w-boron nitride (space group P63mc) (uniaxially strained by -2.4% along [1-100]) was studied in GW (G0W0 from PBEsol), where its calculated band gap equals 6.54 eV. In experiments on unstrained BN (hexagonal, P63/mmc), the band gap is 6.0 eV.
Within HSE06 hybrid DFT, zinc-blende cadmium(II) telluride (uniaxially strained by -1.2% along [111]) is found to have a calculated band gap of 1.26 eV. Measurements on unstrained CdTe (F-43m) find a band gap of 1.44 eV (298 K).
Within r2SCAN0, ordered In0.5Al0.5As0.5Sb0.5 (space group Ima2) (ordered variant in Cm) is found to have a calculated band gap of 1.65 eV.
Within HSEsol, ordered W0.5Mo0.5S2 (space group P-6m2) is found to have a calculated band gap of 1.45 eV. In experiments on W0.5Mo0.5S2 (alloy, P63/mmc), the band gap is 1.4 eV (photoluminescence at ambient conditions).
monoclinic hafnium dioxide (space group P21/c) (uniaxially strained by +2.4% along [010]) was studied in HSE06+D3(BJ), where its calculated band gap equals 5.65 eV. Experiment gives unstrained HfO2 (monoclinic, P21/c) a band gap of 5.7 eV.
NaSnP (space group P63mc) (biaxially strained by +3% in the (10-10) plane, cell otherwise fixed) was studied in HSE06 hybrid DFT, where its calculated band gap equals 0.98 eV. Measurements on unstrained NaSnP (P63mc) find an optical gap of 0.95 eV (from a Tauc plot for an indirect gap, at an unstated temperature, by diffuse reflectance).
Within HSE06@PBE, Ga3SbN4 (space group Cm) is found to have a calculated band gap of 1.10 eV.
Within DFT-LDA, ordered GeZr0.5Hf0.5O3 (space group P4/mmm) is found to have a calculated band gap of 1.42 eV.
ZrNb3 (space group Cmmm) (+1.2% biaxial strain parallel to (001)) was studied in DFT (PBE), where its calculated band gap equals 0.00 eV. As measured, unstrained Zr0.25Nb0.75 (alloy) has a band gap of 0 eV (metallic, no gap).
Within HSE06@PBE, dipotassium sulfide (space group P63/mmc) is found to have a calculated band gap of 3.64 eV.
A sheet of ordered In0.5Ga0.5Se was studied in r2SCAN+D4, where its calculated band gap equals 2.00 eV.
Ti2MoAlC2 (space group P63mc) (pressure: 5 GPa) was studied in r2SCAN meta-GGA, where its calculated band gap equals 0.00 eV.
Within GW (G0W0 from PBEsol), TeSO6 (space group R-3) (at 4.5 GPa) is found to have a calculated band gap of 2.96 eV.
ordered Sc0.75Ga0.25N (space group R-3m) (biaxially strained by -3.6% in the (0001) plane, cell otherwise fixed) was studied in DFT (PBE), where its calculated band gap equals 0.37 eV.
Within r2SCAN meta-GGA, ordered Cd0.5Zn0.5S0.5Se0.5 (space group P3m1) is found to have a calculated band gap of 1.59 eV. In the lab, Cd0.5Zn0.5S0.5Se0.5 (wurtzite, P63mc) shows a band gap of 2.43 eV (film, 300 K, optical transmission).
Within DFT (PBEsol), Fe3Co3Pb2C2 (space group Pmmm) is found to have a calculated band gap of 0.00 eV.